Calculated properties

formula, space group, case, theory, remark, result, experimental value
Ag5CuSn2, #6, -, PET-OMat-S (machine-learned potential), -, E_form 0.0 eV/atom, -
Fe9Ir3B4, #6, -, PBE, -, average volume per atom 11 Å3/atom, -
FeB-type TiSi, #62, uniaxial strain ε = -2.4% along [010], PBE, -, lattice constant a 6.608 Å; lattice constant b 3.559 Å; cell parameter along the c axis 5.024 Å; density ρ 4.269 g/cc; mean NN distance 2.474 Å; shortest Si nearest-neighbour distance 2.384 Å, "TiSi (Pnma): a = 6.55, b = 3.64, c = 4.99 Å (published cell of synthetic TiSi, on the paper's own axes); unstrained TiSi (Pnma): density = 4.32 g/cm³ (X-ray)"
NaSrIn3P4, #215, +1% biaxial strain parallel to (001), r2SCAN, -, calculated electronic band gap 0.6 eV, -
ZrTi2MoSi8, #21, uniaxial strain ε = -3.6% along [001], SevenNet-0 (machine-learned potential), -, average volume per atom 14 Å3/atom, -
Pt2Al9, P21/c, +2.25% biaxial strain in the (001) plane, PBEsol, doubtful, elastic strain energy 11.25 meV atom⁻¹, -
CdB2ZrO6, #148, +1% biaxial strain parallel to (0001), HSE06@PBE, -, calculated electronic band gap 5.4 eV, -
KFeCl3, Pnma, +1.5% biaxial strain in the (010) plane, LDA, -, net spin moment 0.8 μ_B/atom, -